DFT results

DFT-HSE06 gives PdSnF8 [C2/m] a computed least direct gap of 2.95 eV. DFT-r2SCAN gives RbHo3Al10C10 [P-3m1] a volume of 13.1 Å³/atom. r²SCAN+rVV10 gives D022-TiGa3 [I4/mmm] a volume of 15.3 Å³/atom. As measured, it has a volume of 15.67 Å³/atom (diffraction). B3LYP-D3(BJ) gives GeMe2(NHMe)2, 330 °C a saddle energy on oxide of -0.03 eV and a reaction energy on oxide of -0.59 eV. DFT-r2SCAN gives W$_{2}$SnZrS$_{6}$ [#176] a density of 6.03 g/cm³ and a cohesive energy of 5.23 eV/atom. DFT-PBEsol predicts that YAuSi [P63mc] has a density of 8.72 g/cm³ and a states at Fermi level of 0.45 per eV per atom. DFT-r2SCAN predicts that AlSc$_{2}$F$_{9}$ [#164] has a net magnetic moment of 0.00 μB/atom. DD-r²SCANH with spin-orbit coupling gives Tl2Cu2GeS4 [P2/c] an excess of the least direct gap over the band gap by DD-r2SCANH of 0.24 eV.